Within GGA-PBEsol, Ga4InN5 in Immm is found to have a volume of 10.1 Å^3/atom.
When unstrained BeO (P42/mnm) is measured, the volume is 6.97 Å³/atom (diffraction). Within Tersoff (force field), beta-beryllium oxide (ε$_{biax}$ = +3% in the (110) plane) is found to have a volume of 8.3 Å^3/atom.
In the lab, unstrained BaNiO3 (P63/mmc) shows a volume of 13.20 Å³/atom (diffraction). hexagonal perovskite barium nickelate (ε$_{biax}$ = +2% in the (0001) plane) was studied in GGA-PBEsol, where its volume equals 13.4 Å^3/atom.
Within HISS, Ag2ZnSiS4 in Pc is found to have a volume of 20.9 Å^3/atom.
MgCuNiAl in F-43m was studied in r2SCAN meta-GGA, where its volume equals 13.1 Å^3/atom.
alpha-platinum dioxide in P$\bar{3}$m1, No. 164 was studied in LDA+U (remark: doubtful: it relaxed to a cell whose proportions differ from the given one's by over 8%), where its volume equals 10.8 Å^3/atom.
V2Ir3 in I4/mmm was studied in r2SCAN meta-GGA, where its volume equals 14.1 Å^3/atom.
Within PBEsol+D3(BJ), KLaSSe in R3m, No. 160 is found to have a volume of 28.4 Å^3/atom.
Within HSE06 hybrid DFT, Y6Hg2AlIn3 in I4mm is found to have a volume of 25.7 Å^3/atom.
Within GGA-PBEsol, CaMgGa$_{2}$ in Fm$\bar{3}$m, No. 225 is found to have a volume of 20.7 Å^3/atom.
ordered Mg$_{0.25}$Cd$_{0.75}$Te in R3m, No. 160 was studied in r2SCAN+D3(BJ), where its volume equals 34.3 Å^3/atom.
Y$_{5}$ScN$_{6}$ in C2/m, No. 12 was studied in PET-MAD-S 1.6 (machine-learned potential), where its volume equals 14.2 Å^3/atom.
MgZrAg in P6$_{3}$/mmc, No. 194 was studied in LAK, where its volume equals 20.7 Å^3/atom.
Within optB88-vdW, SrRh2Sb2 in P3221 is found to have a volume of 25.5 Å^3/atom.
HgMnSe$_{2}$ in R3m, No. 160 was studied in PET-OMat-S (machine-learned potential) (remark: not the ground state), where its volume equals 28.3 Å^3/atom.
Co$_{3}$NiMn$_{4}$ in Im$\bar{3}$m, No. 229 was studied in MACE-MPA-0 (machine-learned potential), where its volume equals 12.1 Å^3/atom.